## Ga3AlN4 [P-43m], +0.8% biaxial strain in the (001) plane
GLLB-SC results
computed smallest direct gap: 3.697 eV
experimental value: Ga3AlN4 (alloy, P63mc): band gap 3.95 eV (film, 106 nm, 300 K, spectroscopic ellipsometry)

## tetragonal Ti2SrPbO6 [#99]
PBEsol results
computed smallest direct gap: 2.382 eV

## cubic Ca2SbPO6 [#225]
PBE results
computed smallest direct gap: 3.166 eV

## cubic InAl3P4 [#215]
PBE+D3(BJ) results
computed smallest direct gap: 1.735 eV

## tetragonal LaSi2TaO8 [#119]
HSE06@PBE results
computed smallest direct gap: 5.032 eV

## cubic LaAlO3 [Pm-3m], +1.5% biaxial strain in the (001) plane
HSE06 results
computed smallest direct gap: 4.818 eV
experimental value: unstrained LaAlO3 (perovskite, R-3c): band gap 5.6 eV

## trigonal CdMgTe2 [#156], uniaxially strained by -1.5% along [11-20]
LDA results
computed smallest direct gap: 1.245 eV

## hexagonal LaCl3 [#176]
GW (G0W0 from PBE) results
computed smallest direct gap: 7.272 eV
experimental value: band gap 7.0 eV

## cubic AgScRb2Br6 [#225]
optB88-vdW results
computed smallest direct gap: 2.891 eV

## galena (PbS) [#225]
GLLB-SC results
computed smallest direct gap: 0.932 eV
experimental value: smallest direct gap 0.41 eV (rocksalt, 300 K, direct)

## orthorhombic GaB2N3 [#42]
LAK results
computed smallest direct gap: 4.292 eV

## Al2PAs [Cm], on the lattice of Ga2PAs
HSE06@PBE results
computed smallest direct gap: 2.414 eV

## TiO2(B) [C2/m], +1.5% biaxial strain in the (100) plane, other dimensions held
PBE results
computed smallest direct gap: 2.864 eV
experimental value: unstrained TiO2 (anatase, I41/amd): smallest direct gap 3.5 eV

## Ba3ZrHf2O9 [P4/mmm]
PBE results
computed smallest direct gap: 3.499 eV

## zinc-blende BP
PBEsol results
computed smallest direct gap: 3.358 eV
experimental value: BP (F-43m): smallest direct gap 4.25 eV (film, photo- and electroreflectance)

## trigonal AlInN2 [#156], +1.5% equibiaxial strain in (0001)
GW (G0W0 from PBE) results
computed smallest direct gap: 2.068 eV
experimental value: Al0.5In0.5N (alloy, wurtzite, P63mc): optical gap 2.56 eV (film, sputtered on sapphire, degenerate n-type 10^20-10^21 cm-3, Burstein-Moss shifted)